Computed values

Q: What does r2SCAN give for PtWZr<sub>2</sub> (space group P4/mmm)?
A: The volume is 18.6 Å³ per atom.

Task: estimate the r2SCAN result for NbHf<sub>5</sub>N<sub>6</sub> (space group C2/m).
Answer: volume 11.5 Å³ per atom

Task: estimate the r2SCAN+rVV10 result for Cs2SbAs2 (space group Fmmm).
Answer: volume 41.7 Å³ per atom

Q: What does r2SCAN+rVV10 give for Rb4P21I (space group Cmcm)?
A: The volume is 27.4 Å³ per atom.
Experiment gives it a volume of 27.29 Å³/atom (diffraction).